crystal	symmetry	case	theory	remark	result	measured
CsH2AsO4	P21	-	MACE-MPA-0 (machine-learned potential)	-	minimum optical phonon frequency ω_min at the Γ point (imaginary modes negative) 23.02 cm-1	-
NiLa2SiO6	P4/mmm	-	SevenNet-0 (machine-learned potential)	-	elastic tensor component C44 65.23 GPa	-
potassium hexachlorostannate	P2_1/c	-	HSE06@PBE	-	calculated smallest direct gap 4.228 eV	-
Mn-Fe-Co compound MnFeCo6	P4/mmm	-	PBEsol	doubtful	total magnetic moment per atom 1.1 Bohr magnetons per atom	-
rock-salt silver bromide	-	at p = 1.5 GPa	PBEsol	-	cell volume per atom 22 Å³/atom	AgBr (Fm-3m) at ambient pressure: volume = 24.07 Å³/atom (diffraction)
LaLuY2O6	Pm	-	SevenNet-0+D3(BJ) (machine-learned potential)	-	ΔH_f -3.6 eV atom⁻¹	-
CuAlH4	Cmmm	-	PBE+D3(BJ)	-	ΔH_f 0.1 eV atom⁻¹	-
manganese diselenide	Pa-3	(001)-plane biaxial strain: +1%	PBEsol	not the ground state	cell volume per atom 16 Å³/atom	-
InGaTeSe	P2/m	-0.8% uniaxial strain along [001]	PET-MAD-S 1.6 (machine-learned potential)	-	cell volume per atom 25 Å³/atom	-
VPtTe4	P2/m	-	LDA	doubtful: it includes the strain energy of another functional's geometry	ΔH_f -0.3 eV atom⁻¹	-
Cd3Se3O10	P2_1	(010)-plane biaxial strain: -4.5%	PBE0@PBE	-	calculated E_gap 5.7 eV	unstrained Cd3Se3O10 (P21): band gap = 4.39 eV (298 K, UV-vis diffuse reflectance)
HfO2	Pca21	-	PBE0@PBE	-	calculated smallest direct gap 7.283 eV	HfO2 (monoclinic, P21/c): smallest direct gap = 5.61 eV (powder, 300 K, diffuse reflectance)
Na-Mg-Sn compound Na2MgSn	P6_3/mmc	-	PBEsol	without LO-TO splitting	highest Γ-point phonon frequency 211 cm-1	-
ordered W0.5Mo0.5O3	Pmm2	uniaxial strain ∥ [001]: -0.75%	PBE+rVV10L+U	doubtful	average electron effective mass 0.25 m₀	-
InNi3	I4/mmm	-	PBEsol	-	ΔH_f -0.1 eV atom⁻¹	InNi3 (P63/mmc): formation enthalpy = -46.93 kJ/mol (298.15 K, experimental value quoted from Schmid)
tantalum tungsten molybdenum selenide TaWMo2Se8	P3m1	-	vdW-DF2	-	near-Fermi-level density of states (DOS, window half-width ≈ 0.4 eV) 0.197 states/eV per atom	-
lutetium yttrium oxide LuYO3	P3m1	-	PBE	without LO-TO splitting	highest Γ-point phonon frequency 503 cm-1	-
Co2Ni2Si7Ge	Fmm2	-	PBEsol	-	calculated E_gap 0.0 eV	-
strontium titanium niobium oxide Sr2TiNbO6	I4/m	ε = +2% along [100], all other strain components zero	PBEsol	-	near-Fermi-level density of states (DOS, window half-width ≈ 0.2 eV) 0.214 states/eV per atom; strain energy 3.861 meV/atom; uniaxial stress (tension positive) 5.443 GPa	-
Al2GaBAs4	Cm	uniaxial strain ∥ [100]: +0.8%	GFN1-xTB (tight binding)	-	strain energy 0.377 meV/atom; uniaxial stress (tension positive) 0.755 GPa	-
hafnium tantalum carbide HfTa5C6	C2/m	strained +1.5% in shear between [010] and [001]	rev-vdW-DF2	-	near-Fermi-level density of states (DOS, window half-width ≈ 0.4 eV) 0.298 states/eV per atom	-
Cs2TaNbS6	Fm-3m	-	PBE	-	lattice parameter a 9.873 Å; crystal density 5.052 g/cm^3; average nearest-neighbor distance 2.670 Å	-
manganese magnesium selenide MnMgSe2	R3m	-	HSE06	not the ground state	total magnetic moment per atom 1.2 Bohr magnetons per atom	-
magnesium silicon nitride	R3m	-	PBE	without LO-TO splitting	highest Γ-point phonon frequency 1030 cm-1	MgSiN2 (wurtzite-derived orthorhombic, Pna21): highest zone-centre phonon = 1026 cm⁻¹ (powder, Raman)